DFT results

crystal  symmetry  case  method  remark  result  lab value
ScCrCu2O4  #10  on the lattice of Cu2CrGaO4  HSEsol  -  calculated electronic band gap 3.29 eV  -
CoIrMoW  #47  +2.4% biaxial strain in the (001) plane, other dimensions held  HISS  -  softest optical mode frequency at q = 0 (negative if unstable) 110.5 cm^-1  -
Sn3Ca2  #71  -  r2SCAN meta-GGA  -  cell volume per atom 29.6 A^3/atom  -
A15 Ta3Au  Pm-3n  +0.5% uniaxial strain along [001]  MACE-MPA-0 (machine-learned potential)  -  cell volume per atom 17.4 A^3/atom  unstrained Ta3Au (Pm-3n): volume = 17.78 Å³/atom (diffraction)
Cs2PbCl2At2  I4/mmm  -1% uniaxial strain along [110]  DFT (PBEsol)  -  cell volume per atom 43.5 A^3/atom  -
ordered Ba0.5Ca0.5Y2  #123  -  HSE06 hybrid DFT  -  E_form 0.16 eV/atom  -
PbZnCu2Se4  #82  at 4 GPa  PET-OMat-S (machine-learned potential)  -  softest optical mode frequency at q = 0 (negative if unstable) 52.04 cm^-1  -
PtLuSi  #62  -  PET-OMAD-S (machine-learned potential)  without LO-TO splitting  ω_max(Γ) 328 cm^-1  -